Calculated properties

At the PBEsol level, Ta5Ti2Ru7 (space group P4/mmm) (+1.5% biaxial strain in the (001) plane) shows a volume of 15.2 Å³/atom.

According to PBE, PtTe2 (space group P-3m1) (-1.5% biaxial strain in the (10-10) plane, other dimensions held) has a calculated band gap of 0.00 eV. As measured, PtTe2 (layered 1T, P-3m1) has a band gap of 0.5 eV (monolayer, scanning tunneling spectroscopy).

At the PBEsol level, Al3PAs2 (space group Cmc21) (under uniaxial strain of -1.5% in the [010] direction) shows a static dielectric constant of 11.2.

At the PBEsol level, TiBiSc2O6 (space group R3) shows a largest spin moment on one atom of 0.216 μB.